Simulation summary

According to DFT-r2SCAN, ZrCrB (P4/nmm) has an atomic volume of 12.9 Å3/atom.
In experiments on NbPt2 (Immm), the volume is 15.60 Å³/atom (diffraction). At the PET-MAD-S 1.6 (machine-learned potential) level, NbPt2 (Immm) shows an atomic volume of 15.9 Å3/atom.
According to DFT-r2SCAN, K2PtSb2 (Cmcm) has an atomic volume of 33.2 Å3/atom.
At the PET-OMAD-S (machine-learned potential) level, Ti5ZnSb2 (I4/mcm) shows an atomic volume of 17.1 Å3/atom.
According to DFT-r2SCAN, BaMgGa3 (I-4m2) has an atomic volume of 23.7 Å3/atom.
According to DFT-PBEsol, Pd2Pt7AuAg (Cm) has an atomic volume of 15.2 Å3/atom.
According to r2SCAN+SOC, Mg2LaZn4 (I4/mmm) has an atomic volume of 19.4 Å3/atom.
According to DFT-r2SCAN, Ta7Mo (R-3m) has an atomic volume of 17.7 Å3/atom.
At the MACE-MPA-0 (machine-learned potential) level, CaMgAl (P-62m) (remark: doubtful: it relaxed to a cell whose proportions differ from the given one's by over 8%) shows an atomic volume of 25.5 Å3/atom.
At the DFT-PBEsol level, Fe2Ni3Cu (P4/mmm) shows an atomic volume of 10.8 Å3/atom.
According to DFT-r2SCAN, Cd4Se3Te (R3m) has an atomic volume of 30.4 Å3/atom.
At the DFT-PBEsol level, Au3CuIn2Sn6 (P-3m1) shows an atomic volume of 23.8 Å3/atom.